Pb9(ClO4)2F16 (R-3): calculated and measured properties

### Volume
| source | value | notes |
|---|---|---|
| expt. | 16.84 Å³/atom | 150 K, diffraction |
| r2SCAN+rVV10 | 16.29 Å³/atom | calculated |